Simulation summary

Ta8Nb5 (P-1) by r²SCAN -> energy of formation 0.0 eV/atom
tetragonal Mn6Zn2CN (P4/mmm, tetragonal) by r²SCAN -> energy of formation -0.3 eV/atom
orthorhombic MnRh6Al5 (Cmmm, orthorhombic) by r²SCAN -> energy of formation -1.1 eV/atom
trigonal Te2Se (P-3m1, trigonal) by r2SCAN+rVV10 -> energy of formation 0.1 eV/atom
tetragonal Ca2MgSn8 (P4/mmm, tetragonal) by r²SCAN -> energy of formation -0.2 eV/atom
monoclinic Y3Pd7As4 (C2/m, monoclinic) by r²SCAN -> energy of formation -1.0 eV/atom
tetragonal Ba2ThHfO6 (I4/m, tetragonal) by r²SCAN -> energy of formation -3.6 eV/atom
TaOBr2 (C2/m) by r2SCAN+rVV10 -> energy of formation -1.8 eV/atom
cubic AuSn (Fm-3m, cubic) by r²SCAN -> energy of formation -0.1 eV/atom; vs expt.: AuSn (P63/mmc): formation enthalpy = -30.5 kJ/mol (at 273 K, by metal solution calorimetry)
K2PtSeS (Imm2) by r2SCAN+rVV10 -> energy of formation -1.1 eV/atom
triclinic CoNi7Pt4 (P-1, triclinic) by r²SCAN -> energy of formation -0.1 eV/atom
triclinic RbBiHg2Br8 (P-1, triclinic) by r2SCAN+rVV10 -> energy of formation -0.8 eV/atom
TiTaRhIr (I-4m2) by r²SCAN -> energy of formation -0.7 eV/atom
Cs2AsS5 (P-1) by r2SCAN+rVV10 -> energy of formation -0.8 eV/atom
Tl2SrBe2F8 (C2) by r2SCAN+rVV10 -> energy of formation -3.3 eV/atom
rhombohedral SrCa2Pd7B2 (R-3m, rhombohedral) by r²SCAN -> energy of formation -0.6 eV/atom
La4Sn2O (P21/m) by r²SCAN -> energy of formation -1.5 eV/atom
triclinic BaBi6O4(AsO4)4 (P-1, triclinic) by r²SCAN -> energy of formation -1.6 eV/atom
orthorhombic SrP5 (Pnma, orthorhombic) by r²SCAN -> energy of formation -0.4 eV/atom
orthorhombic Hf6Rh5Ir (Immm, orthorhombic) by r²SCAN -> energy of formation -0.9 eV/atom
monoclinic Na2Sc2MoO6 (C2/m, monoclinic) by r2SCAN+U -> energy of formation -2.8 eV/atom
triclinic Li2Ga3VO8 (P1, triclinic) by r²SCAN -> energy of formation -2.2 eV/atom
cubic CaSi23 (Pm-3n, cubic) by r²SCAN -> energy of formation 0.1 eV/atom
hexagonal Ti3Rh2Ga3 (P-62m, hexagonal) by r²SCAN -> energy of formation -0.7 eV/atom
hexagonal Ce2HS2F (P-6m2, hexagonal) by r²SCAN -> energy of formation -2.5 eV/atom
FeI3Br4 (Imm2) by r2SCAN+U+rVV10 -> energy of formation -0.2 eV/atom
rhombohedral CrFe11Si4 (R-3m, rhombohedral) by r²SCAN -> energy of formation -0.2 eV/atom
Zr3Fe (C2/m) by r²SCAN -> energy of formation 0.0 eV/atom
triclinic USnBr6 (P-1, triclinic) by r2SCAN+rVV10 -> energy of formation -1.3 eV/atom
Tb5CuBi3 (P-62m) by r2SCAN+rVV10 -> energy of formation -0.8 eV/atom
monoclinic FePt8Al2 (C2/m, monoclinic) by r²SCAN -> energy of formation -0.5 eV/atom
orthorhombic Cu5AlSi2 (Pbam, orthorhombic) by r²SCAN -> energy of formation 0.0 eV/atom